DFT results

Mo4SSe7 in P3m1, neutral Mo interstitial, 36-atom cell, from the pure elements
functional: PET-OMat-S (machine-learned potential)
remark: doubtful: it includes the strain energy of another functional's geometry
E_f: 4.18 eV

Pb₄S₂SeTe(112̄0) slab in #160, d_slab = 4.4 Å
functional: r2SCAN0
CBM depth below vacuum: 2.72 eV

beta-GaS in P63/mmc, sheet, 2 layers
functional: PBEsol+D3
E_vac − E_VBM: 5.96 eV
observed: GaS (P63/mmc): ionisation energy 6.5 eV (ultraviolet photoemission in ultrahigh vacuum)

Rb₄IrAuC₄(112̄0) slab in #164, d_slab = 5.5 Å
functional: DFT (PBE)
average nearest-neighbor distance: 2.111 Å
z_max − z_min of the slab's atomic positions: 3.554 Å
minimum distance between any two atoms: 1.277 Å

PbSbO₂Br(100) slab in #107, d_slab = 7.9 Å
functional: RPBE
CBM depth below vacuum: 3.46 eV

TiCoNi₂Al₂(010) slab in #38, d_slab = 8.3 Å
functional: DFT-LDA
DOS within ~0.2 eV of E_F: 0.570 states/eV per atom

PtAgCu₂(110) slab in #25, d_slab = 6.6 Å
functional: DFT (PBEsol)
remark: doubtful
DOS within ~0.2 eV of E_F: 0.383 states/eV per atom

silica (SiO₂) in #9, (010) slab, d_slab = 13.2 Å
functional: HSE06@PBE
computed E_g^dir: 3.500 eV
observed: bulk SiO2 (P42/mnm): optical gap 8.75 eV (single crystal, 290 K, optical absorption threshold)

SnBiSbS₄, sheet
functional: revTPSS
remark: doubtful
CBM depth below vacuum: 5.14 eV

Mo₃Sn(0001) slab in #194, d_slab = 7.0 Å
functional: PET-OMat-S (machine-learned potential)
specific surface energy: 1.57 J/m²

Hf₃SiO₈ in #71
functional: DFT (PBEsol)
highest zone-center phonon frequency of the computed cell: 830.8 1/cm
alloy formation enthalpy from the P42/mnm parent compounds HfO₂ and SiO₂: 103.3 meV per atom

AgGaSeTe in P3m1
functional: DFT (PBE)
E_f: -0.16 eV/atom